| Crystal | Symmetry | System | expt. | Method | Remark | Computed band-gap energy [eV] |
|---|---|---|---|---|---|---|
| monoclinic C2 Ge3 Si4 Sn1 | Cm | - | - | WC | - | 0.00 |
| orthorhombic Ag2 Mg1 | Immm | - | - | DFT (PBEsol) | - | 0.00 |
| β-gallium oxide | C2/m | - | band gap = 4.56 eV (monoclinic beta, ceramic, UV-vis absorption) | HSE06@PBE | - | 3.65 |
| CuAu-I-type Ga2AsSb | - | - | GaAs0.5Sb0.5 (alloy, F-43m): band gap = 0.81 eV | HSE06 hybrid DFT | - | 0.49 |
| CaHfPt2 | Amm2 | on the lattice of BaHfPt2 | - | DFT-LDA | - | 0.00 |
| As1 Cl1 Cu1 Sc1 | - | free-standing 2D crystal | - | RPBE | - | 0.00 |
| TiCo2Hg | Fm-3m | - | - | DFT-LDA | - | 0.00 |
| rhombohedral Bi1 O6 Pb2 Ta1 | R-3 | uniaxial [11-20] strain of +2%, laterally clamped | - | DFT (PBE) | - | 1.90 |
| cubic lead titanate | - | - | - | GW (G0W0@PBE) | - | 3.06 |
| NiFeCr4S8 | F-43m | - | - | DFT (PBE) | not the ground state; doubtful | 0.00 |
| S6 Sn2 Ti1 | - | free-standing 2D crystal, biaxially strained in plane by +1.5% | - | DFT-LDA | - | 0.49 |
| In2PAs | P-4m2 | - | - | HSE06 hybrid DFT | - | 0.69 |
| orthorhombic Nb1 O4 Sb1 | Pnna | - | Nb1 O4 Sb1 (Pna21): band gap = 3.12 eV (powder) | HSE06@PBE | - | 3.93 |
| tetragonal Au2 S4 W1 | P-42m | - | - | HSE06@PBE | - | 1.32 |
| rhombohedral As1 Ge1 P1 Pb1 | R3m | pressurized to 2 GPa | - | PBE0 | - | 1.16 |
| trigonal La2O2S (lanthanum oxysulfide) | P-3m1 | cell parameters taken from Ho2O2S | - | B3LYP | - | 4.75 |
| Se1 Te1 Zr1 | - | free-standing 2D crystal, +1.6% in-plane uniaxial strain perpendicular to the shortest lattice vector | - | PBEsol+SOC | - | 0.00 |
| triclinic Ge1 N8 Si3 Zn4 | P1 | - | - | PBE0@PBE | - | 5.32 |
| rhombohedral Hg2 S1 Se1 | R-3m | cell parameters taken from Pb2SSe | - | HSE06 hybrid DFT | - | 0.00 |
| CuWS4 | P-1 | - | - | HSE06 hybrid DFT | - | 0.00 |
| Mo1 S2 Te2 W1 | - | free-standing 2D crystal, biaxially strained in plane by +1.2% | - | DFT (PBE) | - | 0.00 |
| trigonal ZnGeN2 (zinc germanium nitride) | P3m1 | - | ZnGeN2 (Pna21): band gap = 3.2 eV | HSEsol | - | 0.51 |
| B1 potassium chloride | - | - | band gap = 8.4 eV (direct) | GW (G0W0@PBE) | - | 8.05 |
| CdSiMoO6 | P312 | +2.4% uniaxial strain along [1-100] | - | HSE06@PBE | - | 3.54 |